First-principles data

defect chalcopyrite CdGa2Se4 (-2% biaxial strain in the (001) plane) was studied in GGA-PBEsol, where its mean electron effective mass equals 0.13 m_e. In experiments on unstrained CdGa2Se4 (I-4), the electron mass is 0.14 m_e (single crystal, 13 K, analysis of measured exciton spectra).